Calculated properties

compound & space group & system & theory & remark & result & measured \\
\hline
tetragonal Al$_2$LaNiRu & P4/nmm & - & PET-OMat-S (machine-learned potential) & without LO-TO splitting & highest-frequency Γ mode without LO–TO splitting 344 cm⁻¹ & - \\
orthorhombic Al$_3$As$_2$GaP$_2$ & Cmm2 & - & DFT-HSE06 & - & calculated density 3.480 g/cm3; nearest-neighbor distance averaged over all atoms 2.398 Å & - \\
trigonal Cs$_2$La$_2$SSe$_3$ & P3m1 & - & DFT-r2SCAN & - & E$_f$ -2.1 eV per atom & - \\
Ga4Si2TeSe & I-4 & at 1 GPa & DFT-r2SCAN & - & volume per atom 24 Å^3/atom & - \\
YTaGe & P4/nmm & - & DFT-HSE06 & - & C33 202.8 GPa; C44 70.89 GPa; isotropic Poisson ratio (VRH) 0.294 & - \\
La3Rh2NiSn3 & P-62m & - & SG4 & - & N(E) within ~0.2 eV of E$_F$ 0.578 states/eV per atom & - \\
orthorhombic Ag$_2$CuF$_4$ & Cmce & +1% biaxial strain in the (001) plane, other dimensions held & DFT-r2SCAN & - & directional harmonic mean hole mass ⟨1/m$_h$*⟩⁻¹ 1.776 m0; maximum local spin moment 0.716 Bohr magnetons; E$_{strained}$ − E$_{unstrained}$ 0.757 meV atom⁻¹; average in-plane stress (tensile positive) 1.334 GPa & - \\
orthorhombic Ni$_3$Pd$_3$Pt$_2$ & Pmmm & on the lattice of Fe2Pd3Ni3 & HISS & doubtful: the cell isn't fully relaxed & net magnetization 0.5 μB per atom & - \\
rhombohedral FeSb$_3$Te$_4$Y$_8$ & R$\bar{3}$m & - & DFT-PBEsol & - & E$_f$ -1.1 eV per atom & - \\
cubic CoPTe & P2$_1$3 & - & CAM-B3LYP & - & calculated band-gap energy 3.7 eV & - \\
alpha-lead(II) oxide & P4/nmm & - & DFT-HSE06 & - & calculated lowest direct band-gap energy E$_{dir}$ 3.292 eV & smallest direct gap 2.84 eV (300 K, optical absorption) \\
hexagonal GeHf$_3$N$_2$ & P6$_3$/mmc & - & DFT-HSE06 & - & N(E) within ~0.4 eV of E$_F$ 0.235 states/eV per atom & - \\
tetragonal GePb$_3$S$_2$SeTe & I4mm & - & PET-MAD-S 1.6 (machine-learned potential) & - & volume per atom 29 Å^3/atom & - \\
orthorhombic BaCa$_2$Cd & Cmcm & - & DFT-PBEsol & - & lowest zone-centre optic mode frequency (negative when imaginary) 47.90 cm⁻¹ & - \\
trigonal silicon carbide (SiC) & P3m1 & - & GW (G0W0 from r2SCAN) & - & calculated band-gap energy 2.8 eV & SiC (4H, P63mc): band gap 3.3 eV (approximate) \\
rhombohedral CuNb$_4$RuW$_2$ & R$\bar{3}$m & - & DFT-r2SCAN & - & N(E) within ~0.2 eV of E$_F$ 0.559 states/eV per atom; G$_H$ 83.02 GPa; Young's modulus (Voigt–Reuss–Hill average) 221.7 GPa; C11 337.6 GPa; C12 175.8 GPa; C13 159.7 GPa & - \\